Calculated properties

Formula	Space group	System	experimental value	Functional	Remark	Result
NaInS2	R-3m	-	-	DFT (PBE)	doubtful	reciprocal of the direction-averaged inverse hole effective mass 0.772 m_e
LaYAl2O6	R32	-	-	revPBE	doubtful	reciprocal of the direction-averaged inverse hole effective mass 1.012 m_e
α-germanium monoselenide	Pnma	two-dimensional (2D) nanosheet, 2-layer	-	GLLB-SC	doubtful	reciprocal of the direction-averaged inverse hole effective mass 0.226 m_e
GaAlInB5N8	Pm	-	-	DFT (PBEsol)	doubtful	reciprocal of the direction-averaged inverse hole effective mass 0.989 m_e
orthorhombic GeS	Pnma	-	hole mass 2.44 m_e (orthorhombic layered, along c, 77 K, ARPES)	rev-vdW-DF2	doubtful	reciprocal of the direction-averaged inverse hole effective mass 0.480 m_e
ordered Sn0.5Ge0.5S0.25Se0.75	Pm	two-dimensional (2D) nanosheet, 2-layer	-	DFT (LDA)	-	reciprocal of the direction-averaged inverse hole effective mass 0.284 m_e
ordered KLi4Ta0.5Nb0.5O5	P1	-	-	mBJ	doubtful	reciprocal of the direction-averaged inverse hole effective mass 3.008 m_e
ordered Cs0.5Rb0.5O	Imm2	-	-	TPSS	-	reciprocal of the direction-averaged inverse hole effective mass 1.956 m_e
CdTeMoO6	P-421m	two-dimensional (2D) nanosheet, 2-layer	-	optB88-vdW	doubtful	reciprocal of the direction-averaged inverse hole effective mass 2.142 m_e
K4NiPdAs4	C2/m	-	-	DFT (PBEsol)	doubtful: the gap is so narrow that the bands may be inverted	reciprocal of the direction-averaged inverse hole effective mass 1.229 m_e
HfSSe	P3m1	sheet, 2 layers	-	DFT (PBE)	-	reciprocal of the direction-averaged inverse hole effective mass 0.218 m_e
Ag3BiSe3	R3c	-	-	LAK	-	reciprocal of the direction-averaged inverse hole effective mass 0.425 m_e
ordered Sc0.6In0.4N	Immm	-	-	DFT (PBEsol)	-	reciprocal of the direction-averaged inverse hole effective mass 0.434 m_e; Hill shear modulus 122.0 GPa; Young's modulus E in the Hill approximation 303.9 GPa; Poisson's ratio (Voigt–Reuss–Hill average) 0.246; longitudinal sound velocity v_l (polycrystalline) 7.678 km s⁻¹
Mn2BiSbSe4I2	Cm	-	-	DFT (PBEsol)	-	reciprocal of the direction-averaged inverse hole effective mass 0.985 m_e; largest local magnetic moment (spin contribution) 4.252 μ_B; MnSbSe2I–MnBiSe2I mixing energy (C2/m endmembers as reference) 0.361 meV/atom
CsRbLiInCl6	R3m	-	-	vdW-DF	-	reciprocal of the direction-averaged inverse hole effective mass 1.895 m_e; Cs2LiInCl6–Rb2LiInCl6 mixing energy (R-3m endmembers as reference) 1.556 meV/atom
ordered Mg0.5Zn0.5Te0.125Se0.875	Pm	-	-	DFT (PBEsol)	-	reciprocal of the direction-averaged inverse hole effective mass 0.452 m_e